Simulation summary

crystal  symmetry  functional  remark  volume [Å³/atom]  measured
CdMnSeTe  R3m  PBEsol  not the ground state  28.8  -
zincblende CdTe  -  PBE  -  35.9  volume 34.01 Å³/atom (diffraction)
VGeO4  Cmmm  MACE-MPA-0 (machine-learned potential)  -  10.1  -
ordered Al0.25Ga0.75P0.5As0.5  Fmm2  GFN1-xTB (tight binding)  -  22.7  -
Cd3SSe2  Imm2  MACE-MPA-0 (machine-learned potential)  -  28.9  -
GaAl2As2Sb  Cm  PBE  -  25.7  -
TiAlSi  Pm  MACE-MPA-0 (machine-learned potential)  -  15.0  -
Ge2SiN4  P2_1/m  SevenNet-l3i5 (machine-learned potential)  -  12.0  -
ordered Na0.75Li0.25H  Pm-3m  vdW-DF-cx  -  13.2  -
tetragonal SrHfO3  I4/mcm  SevenNet-0 (machine-learned potential)  -  13.9  -
cubic ZnTe  -  PET-OMat-S (machine-learned potential)  -  29.5  volume 28.22 Å³/atom (diffraction)
magnesium zinc chloride (Mg2ZnCl6)  C2/m  PBE+D3(BJ)  -  21.7  -